First-principles data

## ordered Zr$_{0.2}$Ti$_{0.8}$N (#166), neutral missing N atom (site 2 of 3), 40-atom cell
DFT-r2SCAN results
mean outward NN displacement Δr around the defect: 0.065 angstrom
largest displacement magnitude among host-lattice atoms: 0.067 angstrom

## InGaNAs (P3m1), (11-20) surface, 7.5 Å film
PET-MAD-S 1.6 (machine-learned potential) results
surface energy σ: 0.55 J/m2

## TiNbRu2 (Fm-3m)
DFT-r2SCAN results
electronic density of states near the Fermi level (within about 0.4 eV): 1.018 states/eV per atom

## Cl1 N1 Zn2 (#156), atomically thin sheet, 1 layer
PBEsol+D3 results
remark: doubtful
E$_{vac}$ − E$_{CBM}$: 3.57 eV

## Ge2 Ni1 Pt1 (#11)
SevenNet-0 (machine-learned potential) results
formation energy from the elements: -0.42 eV per atom

## YScN2 (P4/mmm), (110) surface, 7.0 Å film
DFT-PBEsol results
surface energy σ: 1.09 J/m2

## ordered BiSbSe$_{0.5}$S$_{0.5}$Te$_{2}$, atomically thin sheet
HSE06@PBE results
calculated band gap: 1.17 eV

## cubic double perovskite barium yttrium tantalate
DFT-PBEsol results
lattice parameter along the a axis: 8.421 angstrom
density: 7.125 g/cm3
average nearest-neighbor distance: 2.212 angstrom
minimum nearest-neighbour distance: 1.992 angstrom
measured: a = 8.42 Å (laboratory powder X-ray diffraction)

## yttrium oxytelluride (#139)
TASK results
remark: doubtful
m$_{e}$*: 1.82 m0

## ordered Sn$_{0.25}$Ge$_{0.5}$Si$_{0.25}$O$_{2}$ (#5)
DFT-PBEsol results
hole effective mass m$_{h}$* harmonically averaged over directions: 3.209 m0

## S8 Sn3 Zr1 (#166), P substituting for S (next to 3 Sn), 1 in 16
DFT-PBEsol results
total spin moment m$_{s}$ of the cell: 1 μB
largest atomic spin magnetic moment: 0.148 μB

## molybdenum monophosphide (#187), (11$\bar{2}$0)-oriented surface, 9.6 Å film
PET-OMAD-S (machine-learned potential) results
surface energy σ: 2.53 J/m2